First-principles data

| compound | space group | case | measured | theory | remark | result |
|---|---|---|---|---|---|---|
| LaTe₃ | No. 63 | - | - | optB86b-vdW | - | net magnetic moment 0.00 μB per atom |
| BiCd₂VO₆ | No. 36 | - | band gap 2.78 eV (powder, 295 K, diffuse reflectance) | HSE06 | - | calculated least direct gap 3.56 eV |
| CaYAl₄ | No. 216 | (110) facet, slab: large | - | the study of adsorption in BEEF-vdW (on RPBE's structures) | - | spread of the adsorption energy of Cl over BEEF-vdW's ensemble 0.26 eV |
| Er2MgSe4 | Pnma | (101) surface, against: water | - | band alignment in G0W0 (on r²SCAN's bands) | about 1.0 eV less on a face of like energy | limiting margin for splitting neutral water by G0W0 at the most stable face 1.00 eV |